Calculated properties

We ran HSE06 on aluminum vanadium telluride (AlV₄Te₈) (F4̄3m, cubic) and found that its theoretical direct band gap is 0.54 eV.
When BaCd2P2 (P-3m1) is calculated with HSE06, the theoretical direct band gap is 1.54 eV and the theoretical fundamental gap including spin–orbit effects is 1.52 eV. In experiments on it, the band gap is 1.46 eV (powder, photoluminescence).
When CaRh2O6 (P-31m) is calculated with HSE06, the theoretical direct band gap is 1.15 eV.
When actinium ruthenium oxide (Ac₂RuO₅) (I4/m, tetragonal) is calculated with HSE06, the theoretical direct band gap is 2.49 eV.
We ran HSE06 on YAuTe2 (Ima2) and found that its theoretical direct band gap is 0.90 eV, its theoretical fundamental gap including spin–orbit effects is 0.32 eV and its theoretical smallest direct gap including spin–orbit coupling (SOC) is 0.74 eV.
When C₈H₁₂FeN₂O₄S (Pmc2₁, orthorhombic) is calculated with r²SCAN+rVV10, the theoretical direct band gap is 1.32 eV.
We ran HSE06 on cesium copper palladium fluoride (Cs₂Cu₃PdF₁₂) (R3̄m, rhombohedral) and found that its theoretical direct band gap is 2.99 eV.
We ran HSE06 on Pd3V2S8 (Pbam) and found that its theoretical direct band gap is 1.13 eV and its theoretical fundamental gap including spin–orbit effects is 1.04 eV.
When thallium copper palladium fluoride (TlCuPdF₅) (Imma, orthorhombic) is calculated with HSE06, the theoretical direct band gap is 2.13 eV.
When C₁₀H₁₃N₂O₇Re (P1̄, triclinic) is calculated with HSE06, the theoretical direct band gap is 4.83 eV, the theoretical fundamental gap including spin–orbit effects is 4.69 eV and the theoretical smallest direct gap including spin–orbit coupling (SOC) is 4.71 eV.
When KCr3Te3 (P63/m) is calculated with HSE06, the theoretical direct band gap is 1.17 eV and the theoretical fundamental gap including spin–orbit effects is 1.04 eV.
We ran HSE06 on C₃₂H₂₂CuF₂N₆S₄ (C2/m, monoclinic) and found that its theoretical direct band gap is 2.04 eV.
We ran HSE06 on InMo₂O₇F (P2/c, monoclinic) and found that its theoretical direct band gap is 4.40 eV and its theoretical fundamental gap including spin–orbit effects is 3.85 eV.
When Pb2Fe(CN)6 (P-3) is calculated with HSE06, the theoretical direct band gap is 4.77 eV, the theoretical fundamental gap including spin–orbit effects is 4.25 eV and the theoretical smallest direct gap including spin–orbit coupling (SOC) is 4.28 eV.
When strontium plutonium hafnium oxide (Sr₂PuHfO₆) (C2/m, monoclinic) is calculated with r2SCAN, the theoretical direct band gap is 1.29 eV and the theoretical fundamental gap including spin–orbit effects is 1.23 eV.
We ran r²SCAN+rVV10 on C₁₀H₁₈N₂O₂ (P1̄, triclinic) and found that its theoretical direct band gap is 4.59 eV.